DFT results

GGA-PBEsol predicts that a (10-11)-oriented surface of RuRh4 in #166 (film 6.9 angstroms in thickness) has a calculated band-gap energy of 0.00 eV.
In the lab, RbHgSbSe3 (P21/c) shows a band gap of 1.7 eV (powder, diffuse reflectance). HSE06 predicts that RbHgSbSe3 in P21/c has a calculated band-gap energy of 1.83 eV.
LDA predicts that a (100)-oriented surface of Hf2Ga5 in #127 (film 4.7 angstroms in thickness) has a calculated band-gap energy of 0.00 eV.
HSE06 gives the (11-20) surface of Hg3S2Se in P3m1 (6.3 Å film) a calculated band-gap energy of 1.58 eV.
In the lab, bulk Po (β, simple rhombohedral, R-3m) shows a band gap of 0 eV (metallic, no gap). HSE12 predicts that a (10-11)-oriented surface of β-Po (film 13.1 angstroms in thickness) has a calculated band-gap energy of 0.00 eV.
HSEsol predicts that ordered Mo0.5W0.5GeSi in #38 has a calculated band-gap energy of 0.00 eV.
HSE12s gives Ti2Co2Pd in #127 a calculated band-gap energy of 0.00 eV.
N12-SX predicts that ZnCd2HgTe4 in P-42m has a calculated band-gap energy of 1.12 eV.